DFT results

CsLaTe2 (No. 160), [11-20] axis strained uniaxially by -2.4% by DSH => calculated band gap 2.70 eV
Cd2ZnSe3 (No. 8) by DFT-LDA => calculated band gap 0.35 eV; vs lab value: Cd2ZnSe3 (alloy, P63mc): band gap 1.99 eV (295 K, photoluminescence)
Ba3ZrSnPbO9 (No. 156) by TASK => calculated band gap 2.81 eV
Ti6ZnSn2 (No. 189) by HSE12s => calculated band gap 0.00 eV
Ag2CdSiS2Se2 (No. 42) by r2SCAN+SOC => calculated band gap 0.95 eV
TiIr2In (No. 123), fixed ScIr2In cell by HISS+SOC => calculated band gap 0.00 eV
Cs2P2S5O (No. 44) by B1WC => calculated band gap 3.80 eV
GaAl4P5 (Imm2), on the lattice of GaAl4As5 by N12 => calculated band gap 1.97 eV
Lu2S3 (lutetium(III) sulfide) (No. 62), fixed Sb2S3 cell by rVV10 => calculated band gap 1.73 eV; vs lab value: unstrained Lu2S3 (R-3c): band gap 3.44 eV (295 K, optical absorption edge)
YCo2SiAs (No. 107), fixed YCo2SiP cell by HISS => calculated band gap 0.00 eV
Sr3Sc4O9 (No. 148) by DFT (r2SCAN) => calculated band gap 4.22 eV
V2NiSi2 (No. 127) by r2SCAN-L => calculated band gap 0.00 eV
LaAuSi (No. 47), fixed LaZnSi cell by DFT (r2SCAN) => calculated band gap 0.00 eV
CsLi2As (Pmmn) by hybrid DFT (HSE06) => calculated band gap 1.51 eV
Li2SrS2 (P-3m1) by WC => calculated band gap 3.17 eV
Ga2Al3P3As2 (Imm2) by DD-r2SCANH => calculated band gap 2.35 eV
CdHg5S4Te2 (No. 156) by PBEsol+SOC => calculated band gap 0.00 eV
LiAuSb2 (No. 12) by DFT (PBEsol) (remark: doubtful: it relaxed to a cell whose proportions differ from the given one's by over 8%) => calculated band gap 0.00 eV
Ti2Ag (I4/mmm), -1.5% uniaxial strain along [001] by hybrid DFT (HSE06) => calculated band gap 0.00 eV
beta-vanadia (No. 11), (001) in-plane biaxial strain of -2.4% by SCAN+rVV10 (remark: doubtful: the cell isn't fully relaxed) => calculated band gap 1.91 eV; vs lab value: V2O5 (Pmmn): band gap 2.17 eV (n-type, bulk oxide)
Ga2SeSTe (No. 9) by DFT (PBEsol) => calculated band gap 1.71 eV
Hf2N2S (P-3m1), at 8 GPa by hybrid DFT (HSE06) => calculated band gap 1.83 eV
LiCu6Ge (P-6m2), on the lattice of PdCu6Ge by hybrid DFT (HSE06) => calculated band gap 0.00 eV
B2 ruthenium monoaluminide, (110) in-plane biaxial strain of +1%, no out-of-plane cell relaxation by hybrid DFT (HSE06) => calculated band gap 0.00 eV; vs lab value: unstrained RuAl (Pm-3m): band gap 0 eV (metallic, no gap)